Simulation summary

Calculations on C5H5ClN2 (space group P21/c, no. 14) with r2SCAN+rVV10 shifted to the HSE06 gap yield a refractive index at 7° from [001] at a wavelength of 589 nm of 1.64, an index of refraction along b at a wavelength of 589 nm of 1.98 and a 589 nm index of refraction with vibration direction approximately normal to (100) of 2.07.
Calculations on AgPdBr5 (space group C2/c) with r2SCAN+rVV10 yield a density of electronic states at ε_F of 0.37 per eV per atom.
With r2SCAN shifted to the HSE06 gap, we obtain for ordered Mg0.5Hg0.5S (space group Cm, no. 8) a zero-frequency electronic refractive index of 2.34, an ion-clamped dielectric constant of 5.45, a n(589 nm) of 2.62, a long-wavelength refractive-index anisotropy of 0.020, a birefringence (λ = 589 nm) of 0.148 and an optical absorption edge at 1 μm⁻¹ (direct transitions only) of 2.12 eV.
Calculations on Au2Ba (space group P6/mmm, no. 191) with r²SCAN yield an atomic volume of 28.4 A^3/atom. Measurements on Au2Ba (P6/mmm) find a volume of 27.44 Å³/atom (diffraction).
Calculations on La2Ni7 (space group P63/mmc, no. 194) with r²SCAN yield a magnetic moment per atom of 0.15 Bohr magnetons per atom. Experiment gives it a saturation moment per atom of 0.06778 μB (polycrystal, in a saturating field, 5 K, magnetisation to 9 T).
Calculations on BiHfPd2 (space group P4/mmm, no. 123) with r²SCAN yield an average interband ε₂ between 800 and 2500 nm of 22.
With r2SCAN+U, we obtain for ZrVO4 (space group I41md) a valence-band effective DOS at room temperature of 1.4e+20 cm⁻³, an E(VB) − E(VB−1) in the spin channel of the valence-band maximum of 0.00 eV and an energy distance to the opposite-spin VBM of 1.14 eV.
With r²SCAN, we obtain for Cu2Ga2Zr (space group I4/mmm, no. 139) an ω_p of 5.63 eV, a √⟨v_F²⟩ of 7.18 ×10⁵ m/s, a product of electrical resistivity ρ and carrier mean free path λ of 11.5 ×10⁻¹⁶ Ω m², a minimum plasma frequency of 5.27 eV, a highest plasma frequency ω_p in any direction of 6.29 eV and a product of resistivity and electron mean free path along the most favourable axis of 8.72 ×10⁻¹⁶ Ω m².
With r2SCAN+U, we obtain for CrF6W (space group R-3, no. 148) an elastic stiffness C11 of 60.1 GPa, an elastic stiffness C12 of -0.8 GPa, an elastic stiffness C13 of 32.3 GPa, an elastic stiffness C33 of 72.8 GPa, an elastic stiffness C44 of 53.7 GPa and an elastic stiffness C14 of -28.1 GPa.
With r²SCAN, we obtain for Zr3Cu4Si4 (space group Immm) an atomic volume of 15.2 A^3/atom.
Calculations on SiSr2Zn2 (space group C2/m, no. 12) with r²SCAN yield an elastic stiffness C44 of 33.7 GPa, an elastic stiffness C55 of 20.0 GPa, an elastic stiffness C66 of 27.3 GPa, an elastic stiffness C15 of -8.3 GPa, an elastic stiffness C25 of 5.7 GPa and an elastic stiffness C35 of -8.6 GPa.
Calculations on Mg2Pd2Si (space group C2/c, no. 15) with r²SCAN yield a Pd–Si nearest-neighbor distance of 2.38 angstrom and a Mg–Pd nearest-neighbor distance of 2.77 angstrom.